First-principles data

bcc tantalum by optB86b-vdW -> incompressibility 205 GPa [expt.: bulk modulus 196.3 GPa (bcc, polycrystal, 298 K)]
C14 HfMn2 (space group P63/mmc) by r2SCAN+rVV10 -> cell length a 5.125 Å, length of lattice vector c 8.215 Å [expt.: a = 4.995, c = 8.213 Å (diffraction)]
sulvanite Cu3VS4 (space group #215) by PBE0 (remark: without LO-TO splitting) -> highest Γ-point phonon frequency 465 1/cm
pyrochlore neodymium zirconate by LAK -> enthalpy of formation -3.8 eV atom⁻¹ [expt.: formation enthalpy -967.24 kcal/mol (298 K)]
nickel (Ni) (space group #225) by r2SCAN+D3 -> cell length a 3.460 Å [expt.: a = 3.524 Å (fcc)]
ScSI (space group #59) by rev-vdW-DF2 -> cell length a 3.890 Å, lattice parameter b 5.070 Å, length of lattice vector c 8.882 Å
olivine lithium magnesium phosphate by HSEsol -> calculated Eg (direct) 7.63 eV
K2ZnSn2Se6 (space group #130) by BEEF-vdW -> enthalpy of formation -0.8 eV atom⁻¹